Computed values

When the (11-20) surface of BaThSb2 (R-3m) (11.5 Å film) is calculated with r²SCAN, the mean distance to the nearest neighbour is 3.199 Å, the distance between the film's outermost nuclei is 9.461 Å and the shortest distance between two atoms is 3.057 Å.
We ran PBEsol on the (10-10) Al5Si surface (#189) (4.2 Å slab) (remark: doubtful) and found that its density of states within about 0.2 eV of the Fermi level is 0.496 states/eV per atom.
We ran HSE06 on MgZn7S7Te (#1) and found that its lattice constant a is 3.926 Å, its lattice constant b is 7.523 Å and its lattice constant c is 12.17 Å.
We ran SOGGA on a neutral interstitial C atom (C_i) in Pt2Ag3 (#10) (40-atom simulation cell) and found that its density of states within about 0.4 eV of the Fermi level is 0.448 states/eV per atom.
When a neutral vacant Ta site (Va_Ta) in Ti3TaN (#221) (40-atom supercell, referenced to the pure elements) is calculated with r²SCAN+D3(BJ), the formation energy is 2.4 eV.
When Ca6PdSb2 (#189) is calculated with rMS-RPBEl, the formation energy is -0.7 eV/atom.
When TbCuSb2 (#129) is calculated with r²SCAN, the volume is 23 Å³/atom. As measured, TbCuSb2 (P4/nmm) has a volume of 22.33 Å³/atom (diffraction).
When a neutral O interstitial (O_i) in BaCuO2 (#152) (36-atom simulation cell) is calculated with vdW-DF-cx, the density of states within about 0.4 eV of the Fermi level is 0.482 states/eV per atom.
When Ta2Mo4B3C (#38) is calculated with HSE06, the calculated band gap is 0.0 eV.
We ran TPSS on Mg3Al2SiO8 (#8) (remark: doubtful: it includes the strain energy of another functional's geometry) and found that its formation energy is -2.8 eV/atom.
We ran PBEsol on a neutral Ir-on-Ni antisite (next to 2 Ir, 6 Ni and 4 Rh) in IrRh2Ni5 (I4/mmm) (32-atom cell, from the pure elements) and found that its formation energy is 0.0 eV.
When Ti2MoNi9 (P4/mmm) is calculated with HSE06, the density of states within about 0.4 eV of the Fermi level is 0.797 states/eV per atom.
When Ta7Nb5 (#65) is calculated with r²SCAN, the lattice constant a is 6.618 Å, the lattice constant b is 19.81 Å and the lattice constant c is 3.304 Å.
We ran PBEsol on YGe (#141) and found that its volume is 22 Å³/atom.
When the (010) surface of ZnSiO3 (Pnc2) (10.8 Å film) is calculated with optB88-vdW, the calculated smallest direct gap is 2.919 eV.
When S substituting for Se (S_Se) in Ba4SbSe2Br (#139) (1 of 8 replaced) is calculated with HSE06, the calculated widest gap near the Fermi level is 1.173 eV and the calculated gap between filled and empty levels is 1.173 eV.
When HfTaS2Se2 (Cm) is calculated with LDA, the density of states within about 0.2 eV of the Fermi level is 0.362 states/eV per atom.
When the (11-20) V2IrC surface (#194) (7.1 Å slab) is calculated with HSE06 (remark: doubtful: it includes the strain energy of another functional's geometry), the surface energy is 3.4 J/m2.
When the (101) La2Sc4Ge3O2 surface (#139) (8.4 Å slab) is calculated with r²SCAN+rVV10, the calculated band gap is 0.0 eV.
When Zr2Sn (#194) is calculated with PBEsol, the bulk modulus is 117 GPa.
When the (11-20) SnGe4SSe4 surface (#160) (3.9 Å slab) is calculated with HSE06, the mean distance to the nearest neighbour is 2.537 Å, the distance between the film's outermost nuclei is 2.182 Å and the shortest distance between two atoms is 2.514 Å.
We ran r²SCAN on a neutral As interstitial (As_i) in Rb2As3 (#69) (30-atom simulation cell) and found that its largest shift of a host atom is 0.693 Å.
We ran optB88-vdW on a neutral Sn vacancy in Mg4Ag3Sn (R-3m) (32-atom cell, from the pure elements) (remark: doubtful: it includes the strain energy of another functional's geometry) and found that its formation energy is 0.4 eV.
We ran HSE06 on a neutral Hf interstitial (Hf_i) in SrHf2N3 (#71) (30-atom simulation cell) and found that its density of states within about 0.4 eV of the Fermi level is 0.203 states/eV per atom.